Simulation summary

According to a learned potential, on a structure that the potential relaxed and DFT didn't, NaSi$_{2}$B$_{12}$O$_{5}$ (space group C2/m, monoclinic) has a volume of the MLFF-optimized structure without DFT optimization of 8.88 A^3/atom, a MLIP formation energy (MLIP-relaxed structure, no DFT relaxation) of -1.301 eV/atom and an energy relative to competing phases from a machine-learning potential, on a geometry optimized with the potential but not with DFT of 8 meV per atom.
At the a learned potential, on a structure that the potential relaxed and DFT didn't level, ordered Li$_{3}$Sn$_{0.5}$Si$_{0.5}$ (space group R$\bar{3}$m, rhombohedral) shows a volume of the MLFF-optimized structure without DFT optimization of 15.86 A^3/atom, a MLIP formation energy (MLIP-relaxed structure, no DFT relaxation) of -0.306 eV/atom and an energy relative to competing phases from a machine-learning potential, on a geometry optimized with the potential but not with DFT of 49 meV per atom.
According to a learned potential, on a structure that the potential relaxed and DFT didn't, Na$_{2}$MgV$_{4}$O$_{12}$ (space group R3, rhombohedral) has a volume of the MLFF-optimized structure without DFT optimization of 10.78 A^3/atom, a MLIP formation energy (MLIP-relaxed structure, no DFT relaxation) of -2.372 eV/atom and an energy relative to competing phases from a machine-learning potential, on a geometry optimized with the potential but not with DFT of 115 meV per atom.
At the a learned potential, on a structure that the potential relaxed and DFT didn't level, BeB2F8 (space group I-42d) shows a volume of the MLFF-optimized structure without DFT optimization of 14.56 A^3/atom, a MLIP formation energy (MLIP-relaxed structure, no DFT relaxation) of -3.137 eV/atom and an energy relative to competing phases from a machine-learning potential, on a geometry optimized with the potential but not with DFT of 38 meV per atom.
At the a learned potential, on a structure that the potential relaxed and DFT didn't level, potassium ferrate(V) (K$_{3}$FeO$_{4}$) (space group Pmn2$_{1}$, orthorhombic) shows a volume of the MLFF-optimized structure without DFT optimization of 19.72 A^3/atom, a MLIP formation energy (MLIP-relaxed structure, no DFT relaxation) of -1.506 eV/atom and an energy relative to competing phases from a machine-learning potential, on a geometry optimized with the potential but not with DFT of 74 meV per atom. Experimentally, K3FeO4 (Pnma) has a volume of 17.15 Å³/atom (diffraction).
At the a learned potential, on a structure that the potential relaxed and DFT didn't level, Mg3Bi2 (space group Ia-3) shows a volume of the MLFF-optimized structure without DFT optimization of 30.64 A^3/atom, a MLIP formation energy (MLIP-relaxed structure, no DFT relaxation) of -0.306 eV/atom and an energy relative to competing phases from a machine-learning potential, on a geometry optimized with the potential but not with DFT of 12 meV per atom. In experiments on Mg3Bi2 (P-3m1), the formation enthalpy is -126.8 kJ/mol.
According to a learned potential, on a structure that the potential relaxed and DFT didn't, GaCoLi₂Si (space group R3m) has a volume of the MLFF-optimized structure without DFT optimization of 12.41 A^3/atom, a MLIP formation energy (MLIP-relaxed structure, no DFT relaxation) of -0.307 eV/atom and an energy relative to competing phases from a machine-learning potential, on a geometry optimized with the potential but not with DFT of 97 meV per atom.
According to a learned potential, on a structure that the potential relaxed and DFT didn't, ordered Cs$_{0.5}$Na$_{0.5}$Au (space group I$\bar{4}$2d, tetragonal) has a volume of the MLFF-optimized structure without DFT optimization of 34.21 A^3/atom, a MLIP formation energy (MLIP-relaxed structure, no DFT relaxation) of 0.029 eV/atom and an energy relative to competing phases from a machine-learning potential, on a geometry optimized with the potential but not with DFT of 240 meV per atom.
At the a learned potential, on a structure that the potential relaxed and DFT didn't level, Cs$_{3}$Co$_{2}$O$_{5}$ (space group R32, rhombohedral) shows a volume of the MLFF-optimized structure without DFT optimization of 19.95 A^3/atom, a MLIP formation energy (MLIP-relaxed structure, no DFT relaxation) of -1.388 eV/atom and an energy relative to competing phases from a machine-learning potential, on a geometry optimized with the potential but not with DFT of 53 meV per atom.
At the a learned potential, on a structure that the potential relaxed and DFT didn't level, KLaAlF$_{7}$ (space group P2$_{1}$, monoclinic) shows a volume of the MLFF-optimized structure without DFT optimization of 13.53 A^3/atom, a MLIP formation energy (MLIP-relaxed structure, no DFT relaxation) of -3.992 eV/atom and an energy relative to competing phases from a machine-learning potential, on a geometry optimized with the potential but not with DFT of 23 meV per atom.
According to a learned potential, on a structure that the potential relaxed and DFT didn't, Pb2MnVO6 (space group P21/m) has a volume of the MLFF-optimized structure without DFT optimization of 14.59 A^3/atom, a MLIP formation energy (MLIP-relaxed structure, no DFT relaxation) of -1.875 eV/atom and an energy relative to competing phases from a machine-learning potential, on a geometry optimized with the potential but not with DFT of -3 meV per atom.
At the a learned potential, on a structure that the potential relaxed and DFT didn't level, LiNiBi (space group P6$_{3}$/mmc, hexagonal) shows a volume of the MLFF-optimized structure without DFT optimization of 16.90 A^3/atom, a MLIP formation energy (MLIP-relaxed structure, no DFT relaxation) of -0.220 eV/atom and an energy relative to competing phases from a machine-learning potential, on a geometry optimized with the potential but not with DFT of 77 meV per atom.